Computed values

orthorhombic ZrTaMn [Imma, orthorhombic], -1% (010) biaxial strain by GGA-PBE -> distance from manganese to the furthest atom in its first coordination sphere 3.235 Å, relative change in the (010) interplanar spacing 0.945 %
D022 TiAl3 [I4/mmm], at 3 GPa by EAM (force field) (remark: doubtful: it relaxed to a cell whose proportions differ from the given one's by over 8%; without LO-TO splitting) -> highest Γ-point phonon frequency 408 cm-1
Be2C [Fm-3m], -2.25% uniaxial strain along [111] by GGA-PBE -> calculated energy band gap 1.1 eV
monoclinic Cd3ZnTe2Se2 [Pm, monoclinic], -2.25% (001) biaxial strain by GGA-PBEsol -> average electron effective mass 0.06 m₀
L12 Pt3Al, at the lattice parameters of Pt3In by PBEsol+SOC -> density of electronic states g(E) within roughly 0.2 eV on either side of the Fermi level 0.710 states/eV per atom, mean carrier speed at the Fermi energy 3.315 10⁵ m/s
Pb3Si [P3m1] by LAK -> cell volume per atom 39 Å3/atom
FePdNi6 [P4/mmm], +4.5% biaxial strain in the (001) plane, other dimensions held by GGA-PBEsol -> magnetic moment per atom 0.9 μB/atom
rhombohedral GeSi3O8 [R3m, rhombohedral] by r²SCAN (remark: doubtful: it includes the strain energy of another functional's geometry) -> heat of formation -2.7 eV/atom
rhombohedral InGaScAlO6 [R3, rhombohedral], -1% uniaxial strain parallel to [0001] by LDA -> average electron effective mass 0.36 m₀
hexagonal WTaSb2 [P-6m2, hexagonal] by rSCAN -> density of electronic states g(E) within roughly 0.2 eV on either side of the Fermi level 0.652 states/eV per atom, mean carrier speed at the Fermi energy 3.676 10⁵ m/s
CdPTe3 [C2/m], +2.4% biaxial strain in the (001) plane by PBE+D3(BJ) -> hole effective mass mh* harmonically averaged over directions 0.426 m₀, strain-induced change in total energy 7.485 meV atom⁻¹, mean in-plane stress σ∥ (positive = tensile) 1.682 GPa
tetragonal Na4MgCu [I422, tetragonal] by GGA-PBEsol -> density of electronic states g(E) within roughly 0.2 eV on either side of the Fermi level 0.422 states/eV per atom
W2Mo2S7Se [Pm], -0.8% biaxial strain in the (001) plane by PBE+D3(BJ) (remark: doubtful) -> average electron effective mass 0.70 m₀
hexagonal KLiSe2 [P6_3/mmc, hexagonal] by GGA-PBEsol -> lowest q = 0 optical phonon frequency ν_opt (minus sign if imaginary) -49.08 cm-1
trigonal Sb4TeSe [P-3m1, trigonal], +2.25% uniaxial strain parallel to [0001] by GGA-PBEsol -> length of lattice vector a 4.135 Å, cell length c 23.48 Å, crystallographic density Dx 6.626 g/cm^3, average nearest-neighbour interatomic distance 2.928 Å, min. Se–1NN distance 2.909 Å, distance from selenium to the furthest atom in its first coordination sphere 3.181 Å
monoclinic HfZr2N3 [C2/m, monoclinic] by PET-MAD-S 1.6 (machine-learned potential) -> total energy with respect to the P2/m-ordered phase -3.506 meV atom⁻¹
orthorhombic MnFePtNi [Pmmm, orthorhombic], +1% (100) biaxial strain by MACE-MPA-0 (machine-learned potential) (remark: not the ground state) -> strain-induced change in total energy 2.092 meV atom⁻¹, mean in-plane stress σ∥ (positive = tensile) 2.485 GPa
hexagonal HfTa2NbN4 [P-6m2, hexagonal], P-6m2-type order, 20% pairs of dissimilar atoms by MACE-MPA-0 (machine-learned potential) -> isotropic shear modulus μ (Hill approximation) 167.6 GPa, E_Hill 430.4 GPa, highest zone-center phonon frequency of the computed cell 627.5 cm-1, total energy with respect to the P3m1 configuration with 20% unlike-atom pairs -1.409 meV atom⁻¹
monoclinic Ge5Si6C5 [Cm, monoclinic] by r²SCAN -> density of electronic states g(E) within roughly 0.4 eV on either side of the Fermi level 0.101 states/eV per atom
orthorhombic LiSiNO [Pca2_1, orthorhombic] by GGA-PBE -> distance from nitrogen to the furthest atom in its first coordination sphere 1.774 Å
orthorhombic HfGeO4 [Cmmm, orthorhombic] by r²SCAN -> calculated minimum direct band gap 2.263 eV
monoclinic HfMn3Fe3SiGe5 [P2, monoclinic], +1.6% (100) biaxial strain, out-of-plane dimension fixed by GGA-PBEsol -> average nearest-neighbour interatomic distance 2.509 Å, min. Ge–1NN distance 2.469 Å, distance from germanium to the furthest atom in its first coordination sphere 3.173 Å
tetragonal Sr2AgO4 [I4/mmm, tetragonal] by LDA (VWN) (remark: doubtful) -> density of electronic states g(E) within roughly 0.2 eV on either side of the Fermi level 0.177 states/eV per atom
rhombohedral InAlO3 [R3m, rhombohedral] by MACE-MPA-0 (machine-learned potential) -> cell volume per atom 11 Å3/atom
β-cristobalite SiO2 [I-42d], +0.5% biaxial strain in the (001) plane by PW91 -> cell volume per atom 16 Å3/atom [observed: unstrained SiO2 (P3221): volume 12.55 Å³/atom (diffraction)]
H4MgCdO4, 2D slab by GGA-PBE -> calculated minimum direct band gap 2.841 eV
trigonal ScGe2SbS5 [P3m1, trigonal] by HSE -> calculated energy band gap 1.1 eV
orthorhombic TiFe3Co2 [Cmmm, orthorhombic], -3% (010) biaxial strain by GGA-PBE (remark: doubtful) -> density of electronic states g(E) within roughly 0.2 eV on either side of the Fermi level 0.760 states/eV per atom, spin polarization near the Fermi level -44.45 %, largest single-site spin moment (m_max) 2.398 μ_B, strain-induced change in total energy 24.08 meV atom⁻¹, mean in-plane stress σ∥ (positive = tensile) -11.18 GPa
Ge3Si5C5Sn3 [R3m], +1.5% biaxial strain in the (0001) plane by PET-OMat-S (machine-learned potential) -> strain-induced change in total energy 4.580 meV atom⁻¹, mean in-plane stress σ∥ (positive = tensile) 2.876 GPa
trigonal InVTe3 [P3m1, trigonal], +1% (0001) biaxial strain by LDA -> density of electronic states g(E) within roughly 0.2 eV on either side of the Fermi level 0.664 states/eV per atom, spin polarization near the Fermi level 93.90 %, largest single-site spin moment (m_max) 2.507 μ_B
Al2PAs [R3m], -1% biaxial strain in the (0001) plane by GGA-PBEsol (remark: without LO-TO splitting) -> highest Γ-point phonon frequency 422 cm-1
hcp Y by r2SCAN+rVV10 -> density of electronic states g(E) within roughly 0.2 eV on either side of the Fermi level 1.801 states/eV per atom, mean carrier speed at the Fermi energy 3.045 10⁵ m/s